Calculations on a free-standing 2D crystal of orthorhombic ordered W0.5Mo0.5O3 in Pmc21 (1-layer) with PBE0@PBE (remark: doubtful) yield an electron affinity of 6.9 eV.

Calculations on tetragonal Al3NAs2(100) in I-4m2 (thickness t = 3.8 Å) with PBE yield an average nearest-neighbor distance of 2.135 Å, a film thickness measured between the outermost atomic centers of 4.070 Å and a shortest interatomic distance of 1.818 Å.

With r2SCAN, we obtain for neutral Va_Nb in hexagonal VNbC2 in P-6m2 (36-atom simulation cell) a DOS near EF (about ±0.4 eV) of 0.627 states/eV per atom.

Calculations on orthorhombic Li2GeO3 in Cmc21 with PW91 yield a volume of 11 Å^3/atom. When Li2GeO3 (Cmc21) is measured, the volume is 10.66 Å³/atom (diffraction).

With r2SCAN, we obtain for a sheet of Mg2Sb2Se5S (remark: doubtful: it includes the strain energy of another functional's geometry) a mixing enthalpy ΔH_mix with respect to MgSbSe3 and MgSbS3 in the same 2D structure of 0.502 meV/atom.

With PBE, we obtain for Cr_Mn in full-Heusler MnNi2Al (dopant: Cr, 25%) a DOS near EF (about ±0.4 eV) of 0.777 states/eV per atom, a spin polarization P close to the Fermi level of -13.48 %, a net magnetic moment of the simulation cell (spin only) of 14.69 Bohr magnetons and a maximum site-projected spin moment of 3.210 Bohr magnetons.

Calculations on rhombohedral ordered Mg0.2Zn0.8Te in R3m with PET-OMAD-S (machine-learned potential) yield an elastic stiffness constant C44 of 16.65 GPa.

With rigid-ion Morse (force field), we obtain for the (110) surface of SnGeO4 in I41md (7.0 Å film) an E_surf of 2.0 J/m².

With r2SCAN, we obtain for orthorhombic HfZrSnGeO8 in Pmmm a directionally averaged hole effective mass (harmonic mean) of 1.896 m₀.

With r2SCAN+D3(BJ), we obtain for triclinic InAlSO2 in P1 a volume of 16 Å^3/atom.

Calculations on neutral v_O in calcite-type InBO3 (40-atom simulation cell) with LDA yield a calculated maximum bandgap in the neighbourhood of the Fermi energy of 2.215 eV and a calculated gap between the highest occupied and lowest unoccupied levels of 2.215 eV. Experiment gives undoped InBO3 (R-3c) a band gap of 5.4 eV (powder).

With LDA, we obtain for a neutral In-on-Ga antisite in InGaAl2O6 in R3 (40-atom cell, from the pure elements) (remark: doubtful: it includes the strain energy of another functional's geometry) a defect formation enthalpy ΔHf of 1.0 eV.

With PBE, we obtain for neutral Lu_i in tetragonal LuTe2 in P4/nmm (24-atom simulation cell) a DOS near EF (about ±0.4 eV) of 0.341 states/eV per atom.

Calculations on Br substituting for Te in wurtzite MgTe in P63mc (under -0.5% of biaxial strain in the (0001) plane, 1 in 18) with SCAN yield a calculated maximum bandgap in the neighbourhood of the Fermi energy of 2.639 eV and a calculated gap between the highest occupied and lowest unoccupied levels of 0.000 eV. In the lab, undoped MgTe (β, wurtzite, P63mc) shows a band gap of 3.49 eV (direct).

Calculations on neutral v_P in zinc blende GaP in F-43m (supercell of 32 atoms, under phosphorus-rich conditions) with PBE+D3(BJ) (remark: doubtful: it includes the strain energy of another functional's geometry) yield a defect formation enthalpy ΔHf of 3.5 eV.

With SCAN, we obtain for a free-standing 2D crystal of tetragonal Ge2CO2 in I-4m2 (5 layers thick) an electron affinity of 5.8 eV.

Calculations on tetragonal ordered In0.625Ga0.375N in P-4 with MACE-MPA-0 (machine-learned potential) yield a heat of formation of -0.1 eV/atom.

Calculations on monoclinic CoNi4Si10(001) in C2/m (thickness t = 8.1 Å) with MACE-MPA-0 (machine-learned potential) yield an E_surf of 1.4 J/m².

Calculations on orthorhombic AuGa(001) in Pnma (thickness t = 12.7 Å) with PBE yield a DOS near EF (about ±0.2 eV) of 0.341 states/eV per atom.

Calculations on cubic ordered Ta0.5Nb0.5Co2 in F-43m with MS2 yield a DOS near EF (about ±0.4 eV) of 0.929 states/eV per atom, a spin polarization P close to the Fermi level of 21.60 % and a maximum site-projected spin moment of 1.255 Bohr magnetons.

With LDA, we obtain for neutral v_Zr in tetragonal Zr2Ir in I4/mcm (24-atom simulation cell) a DOS near EF (about ±0.4 eV) of 1.085 states/eV per atom.

With PBE+D3(BJ), we obtain for monoclinic PdPtCl4 in Pc a mean interlayer distance of 5.036 Å.

Calculations on a free-standing 2D crystal of SnSe2 with PBE+D3 yield a valence band maximum below the vacuum level of 6.1 eV.

With PBE+U, we obtain for a neutral Li interstitial in MnO in R-3m (28-atom cell) (remark: doubtful) a net magnetic moment of the simulation cell (spin only) of 0.212 Bohr magnetons and a maximum site-projected spin moment of 4.591 Bohr magnetons.

With PET-OMAD-S (machine-learned potential), we obtain for monoclinic In3GaSc2N6 in Cm an incompressibility of 142 GPa.

Calculations on trigonal Sn2Mo2SSe7 in P3m1 with vdW-DF-C09 yield a DOS near EF (about ±0.4 eV) of 0.368 states/eV per atom.

Calculations on orthorhombic ordered Al0.75In0.25N in Pmmm with B3LYP yield a calculated energy band gap of 4.5 eV.

Calculations on monoclinic YCl3 in C2/m with PBE+D3(BJ) yield an a of 6.846 Å, a unit-cell edge length b of 11.81 Å, a crystallographic density Dx of 2.706 g cm⁻³, an average nearest-neighbor distance of 2.641 Å, a conventional-cell β of 111.0 ° and a mean interlayer distance of 5.931 Å. Experiment gives it a = 6.92, b = 11.94, c = 6.44 Å (diffraction, on the paper's own axes) and a density of 2.61 g/cm³ (monoclinic, 298 K, X-ray density).

With r2SCAN, we obtain for perovskite KMgH3 an a of 3.985 Å. Experiment gives it a = 4.028 Å (293 K, X-ray powder diffraction).

Calculations on monoclinic HfZrVTiO8 in Pm with MACE-MPA-0 (machine-learned potential) yield a volume of 19 Å^3/atom.

Calculations on a (10-10)-oriented slab of CsY (thickness t ≈ 8 Å) with r2SCAN yield a WF of 2.3 eV.

Calculations on cubic Ni3Si(111) in Pm-3m (thickness t = 4.0 Å) with RPBE (remark: doubtful: it includes the strain energy of another functional's geometry) yield an E_surf of 1.8 J/m².